DFT results

With DFT-PBEsol, we obtain for tetragonal iridium palladium silicide Ir₂PdSi₂ (space group P4/mbm) (constrained to the Co₂PdSi₂ lattice) a mean density of states in a window of roughly ±0.2 eV centred on E_F of 0.274 states/eV per atom.

Calculations on Co3Ag2Cu3 (space group P3m1) with EAM (force field) yield a C44 of 31.01 GPa, a Poisson's ratio from the Hill-averaged bulk and shear moduli of 0.368, a longitudinal sound velocity v_l (polycrystalline) of 4.377 km/s, an aggregate shear-wave velocity V_S of 2.000 km/s and a Θ_D (elastic) of 284.1 K.

Calculations on Li2CuVS3Se (space group Cm) with DFT-r2SCAN (remark: doubtful) yield a harmonic average of the effective mass of holes over crystal directions of 1.597 m_e.

Calculations on rhombohedral niobium chromium carbide NbCr₂C₂ (space group R3̄m) (+1.5% strain applied along the [11̄00] axis) with DFT-r2SCAN yield a volume of 10.6 Å³ per atom.

Calculations on Sc2Se2Te (space group Immm) with vdW-DF-C09 yield an E_f of -1.62 eV atom⁻¹.

Calculations on L12 CrNi₃ (space group Pm3̄m) (+2% strain applied along the [001] axis) with DFT-HSE06 yield a net magnetization of 1.31 Bohr magnetons per atom.

With PET-OMat-S (machine-learned potential), we obtain for monoclinic potassium thorium copper sulfide K₂ThCu₂S₄ (space group C2/m) (+1.5% isotropic strain within the (100) plane) a volume of 24.0 Å³ per atom.

With HSE12s, we obtain for tetragonal manganese zinc silicide MnZnSi (space group I4/mmm) a calculated energy band gap of 0.00 eV.

With rMS-RPBEl, we obtain for cubic nickel copper telluride NiCuTe (space group F4̄3m) (-2% isotropic strain within the (001) plane) a volume of 16.2 Å³ per atom.

Calculations on HfTiNbN3 (space group I4mm) (at 1.5 GPa) with DFT-HSE06 yield a calculated energy band gap of 0.00 eV.

With PBEsol+SOC, we obtain for M'-GdO₄Ta (+3% [010]/[100] shear strain) a net magnetization of 1.16 Bohr magnetons per atom. In the lab, unstrained GdO4Ta (C2/c) shows a saturation moment per atom of 1.147 μB (powder, saturating magnetisation at 2 K and 9 T).

Calculations on tetragonal Zr-Hf-Ru compound Zr₄HfRu (space group P4/mmm) with WC+SOC yield a mean density of states in a window of roughly ±0.2 eV centred on E_F of 1.075 states/eV per atom.